DFT results

Compound; Symmetry; System; Method; Remark; Result; experimental value
WC-type molybdenum monocarbide; -; -; HSE03; -; theoretical band gap 0.00 eV; MoC (phase not stated): band gap = 0 eV (a metal, no gap)
trigonal Sr3As2 (strontium arsenide); P-3m1; -; DFT (LDA); -; "hole mass (harmonic mean over directions) 0.243 m_e; shear modulus (Hill average) 19.93 GPa; Young's modulus (Hill average) 51.46 GPa; elastic constant C11 73.81 GPa; elastic constant C12 34.61 GPa; elastic constant C13 30.95 GPa"; -
InAl3P3As; Amm2; at 2 GPa; DFT-PBEsol; -; volume 21.7 Å³ per atom; -
trigonal SeP2O6F2; P-3; -; SevenNet-l3i5+D3(BJ) (machine-learned potential); -; "shear modulus (Hill average) 22.85 GPa; Young's modulus (Hill average) 55.19 GPa; elastic constant C11 83.75 GPa; elastic constant C12 14.38 GPa; elastic constant C13 16.21 GPa; elastic constant C33 38.92 GPa"; -
GaAl3AsSb3; R3m; -; r2SCAN+D4+SOC; -; electron effective mass 0.09 electron masses; -
monoclinic Ca2CrN2; C2/m; -; DFT-r2SCAN; -; lowest optical phonon at the zone centre (negative if imaginary) 144.4 cm⁻¹; -
tetragonal VCo3Al2; P4/mmm; -1.2% uniaxial strain along [001]; DFT-r2SCAN; -; theoretical band gap 0.00 eV; -
tetragonal AgZn2GaTe4; I-42m; -; DFT-r2SCAN; -; theoretical band gap 1.21 eV; -
monoclinic ordered Hg0.25Zn0.75S0.5Se0.5; Pm; -; DFT (LDA); without LO-TO splitting; highest zone-center phonon 334 cm⁻¹; -
monoclinic ZnHf2In3; P2/m; -; DFT-PBEsol; -; "density of states within about 0.4 eV of the Fermi level 0.390 states/eV per atom; highest zone-centre vibration of the computed cell 186.6 cm⁻¹"; -
hexagonal Ni2SnSb; P-6m2; -; PBEsol+DMFT; -; "largest lasting moment of a d shell in the paramagnet 0.058 μB; largest instantaneous moment of a d shell 0.963 μB; mass enhancement of the quasiparticles 1.234"; -
SrRu2SiP; I4mm; -; MS1; -; density of states within about 0.4 eV of the Fermi level 0.436 states/eV per atom; -
L12 FePd3; -; at 5 GPa; MACE-MPA-0 (machine-learned potential); -; lowest optical phonon at the zone centre (negative if imaginary) 140.2 cm⁻¹; -
tetragonal Pd4Se; P-421c; -3% biaxial strain in the (001) plane; WC; -; density of states within about 0.2 eV of the Fermi level 0.465 states/eV per atom; -
hcp Ar; P63/mmc; at 8 GPa; DFT (LDA); -; theoretical smallest direct gap 8.943 eV; Ar (Fm-3m) at ambient pressure: band gap = 14.16 eV (limit of the j=3/2 exciton series)
orthorhombic Ag2IrCuAl2; F222; -; PET-OMAD-S (machine-learned potential); -; formation energy -0.14 eV per atom; -
rhombohedral TlCd2BO3BrCl; R3; -; DFT-PBEsol; -; "shear modulus (Hill average) 8.08 GPa; Young's modulus (Hill average) 21.99 GPa; elastic constant C11 60.80 GPa; elastic constant C12 27.72 GPa; elastic constant C13 18.44 GPa"; -
rhombohedral Ti2CO; R3m; -; DFT-HSE06; doubtful: it includes the strain energy of another functional's geometry; formation energy -1.86 eV per atom; -
tetragonal ordered Hf0.5Ti1.5Cu; P4mm; -; DFT-PBEsol; -; volume 15.6 Å³ per atom; -
tetragonal CuAgHgSnSe4; I-4; -; WC; -; theoretical band gap 0.00 eV; -
Mg2BN2Cl; C2/c; -; MACE-MPA-0 (machine-learned potential); -; "shear modulus (Hill average) 29.78 GPa; Young's modulus (Hill average) 77.84 GPa; Poisson's ratio (Hill average) 0.307; longitudinal speed of sound in a polycrystal 6.962 km/s; transverse speed of sound in a polycrystal 3.675 km/s; elastic Debye temperature 491.4 K"; -
hexagonal InGaO3; P63/mmc; -0.8% biaxial strain in the (11-20) plane; PET-OMat-S (machine-learned potential); -; "mean lattice thermal conductivity at 300 K 16.73 W/(m K); lattice thermal conductivity across the c axis at 300 K 18.69 W/(m K); lattice thermal conductivity along the c axis at 300 K 12.82 W/(m K); mean lattice thermal conductivity at 300 K with a single isotope of each element 16.80 W/(m K)"; -
tetragonal K2PtF4Cl2; I4/mmm; -; PET-MAD-S 1.6 (machine-learned potential); -; formation energy -2.07 eV per atom; -
SrSc2ZrO6; P-3m1; -; DFT-r2SCAN; doubtful; hole mass (harmonic mean over directions) 1.946 m_e; -
SrMg2AsSb; P3m1; -; DFT-PBEsol; -; volume 27.0 Å³ per atom; -
CaSnTe2; P4/mmm; -; SOGGA11; -; "shear modulus (Hill average) 23.21 GPa; Young's modulus (Hill average) 59.88 GPa; elastic constant C11 81.61 GPa; elastic constant C12 52.42 GPa; elastic constant C13 7.66 GPa; elastic constant C33 128.7 GPa"; -
trigonal KRhO2; P-3m1; -; DFT-PBEsol; -; formation energy -1.06 eV per atom; -
BaAuO2; P63/mmc; -; DFT-HSE06; -; density of states within about 0.2 eV of the Fermi level 1.412 states/eV per atom; -
Fr2MgZnI6; P-3m1; -; DFT-PBEsol; -; electron effective mass 0.56 electron masses; -
tetragonal YRhInGa4; P4/mmm; -; DFT (LDA); -; density of states within about 0.2 eV of the Fermi level 0.287 states/eV per atom; -
Ba3Al2MoO9; P-3m1; at 6 GPa; DFT-PBEsol; without LO-TO splitting; highest zone-center phonon 769 cm⁻¹; -
trigonal Ba2Zn2O2SeTe; P3m1; -; DFT-r2SCAN; without LO-TO splitting; highest zone-center phonon 584 cm⁻¹; -